Computed values

Crystal	Symmetry	Case	Functional	Remark	V/N [Å³ per atom]	experiment
SrH4O2BrCl	Cm	-	PBEsol	-	18.2	-
Ba2ReH7	Cm	-	PBEsol	-	13.9	-
Cs2CaTeS	Ima2	-	r2SCAN+D3(BJ)-ATM	-	43.5	-
Ti2Mn2Ru	R-3m	-	PBEsol	-	12.9	-
PbAs2S4	R-3m	-	rev-vdW-DF2	-	22.3	PbAs2S4 (Pnma): volume = 23.16 Å³/atom (diffraction)
Na3Ir3Se5S	Cm	-	PBEsol	-	19.8	-
ordered Sr0.5Ca0.5N2	C2	[010] axis strained uniaxially by +1%	PBEsol	-	13.7	-
GaAlBSbP2	C2	-	r2SCAN	-	19.6	-
Hf3TaNi2	Fmm2	-	r2SCAN+rVV10	-	16.8	-
Hg2InAlBr4	Cm	-	r2SCAN	-	34.7	-
PdAl2	P-62m	-	MACE-MPA-0 (machine-learned potential)	-	15.4	-
FeCo2Ni5	P2/m	-	PBEsol	-	10.5	-
orthorhombic tridymite (SiO2)	C2221	under biaxial strain of -0.5% in the (001) plane	PBEsol	-	15.2	unstrained SiO2 (C2221): volume = 15.08 Å³/atom (diffraction)
Ru2AuAl3	Cmmm	-	HSE06	-	13.8	-
Zn3S2Se	Imm2	-	PET-MAD-S 1.6 (machine-learned potential)	-	20.6	-
diamond cubic Sn	-	under biaxial strain of +2% in the (111) plane	GFN1-xTB (tight binding)	-	35.1	unstrained Sn (Fd-3m): volume = 34.19 Å³/atom (diffraction)
Mg2CdZnTe4	Cm	-	r2SCAN	-	32.8	-
ordered Zr0.75Ti1.25N	Imm2	-	r2SCAN+SOC	-	13.7	-
Sr2CN2ClBr	Cm	-	LDA	-	20.7	-
Ti2VC2Si	P3m1	-	vdW-DF2	-	12.2	-
ordered Sc2Hf0.5Ti0.5Ir3	C2/m	under biaxial strain of -1% in the (100) plane	PBEsol	-	16.0	-
LuSbO4	P21/c	-	r2SCAN	-	12.7	-
Al3BSb4	R3m	-	r2SCAN	-	26.7	-
CaSb2HfO6	R3	-	MACE-MPA-0 (machine-learned potential)	-	16.9	-
Sr6S5Se	C2/m	-	r2SCAN+D3(BJ)-ATM	-	27.7	-
YN	P63/mmc	-	PET-OMat-S (machine-learned potential)	-	17.3	YN (Fm-3m): volume = 14.50 Å³/atom (diffraction)
KCu2As2	I4/mmm	-	PBEsol	-	18.3	-
WZrMo2S8	P-6m2	-	rVV10	-	19.5	-
NiO	R-3m	-	PBEsol+U	-	8.6	NiO (Fm-3m): volume = 9.11 Å³/atom (diffraction)
ordered ZrS0.5Se1.5	P-3m1	-	GFN1-xTB (tight binding)	doubtful: it relaxed to a cell whose proportions differ from the given one's by over 8%	23.8	-
Ta3Se	Pm-3n	-	MS-PBEl	-	16.9	-
Na2HOCl	P21/m	-	SevenNet-0 (machine-learned potential)	-	15.9	-